Simulation summary

Task: estimate the DFT-HSE06 result for Na2LiSb (F-43m).
Answer: mean atomic volume 22.9 Å³ per atom

Task: estimate the r²SCAN+U result for YCrF6 (#225).
Answer: mean atomic volume 16.9 Å³ per atom

Q: What does DFT-r2SCAN give for ScNiIrSi3 (I4/mmm)?
A: The mean atomic volume is 15.0 Å³ per atom.

Q: What does DFT-PBE give for hexagonal epsilon-NbN?
A: The mean atomic volume is 10.9 Å³ per atom.
In experiments on NbN (Fm-3m), the volume is 10.52 Å³/atom (diffraction).

Q: What does r²SCAN+U+rVV10 give for VI3 (P-1)?
A: The mean atomic volume is 35.2 Å³ per atom.

Q: What does DFT-PBE give for Co2Ni6Al5Si3 (#146)?
A: The mean atomic volume is 11.8 Å³ per atom.

Q: What does DFT-r2SCAN give for FeNi3Al2Si2 (#4)?
A: The mean atomic volume is 11.5 Å³ per atom.

Q: What does DFT-r2SCAN give for MnPtO2 (#12)?
A: The mean atomic volume is 11.5 Å³ per atom.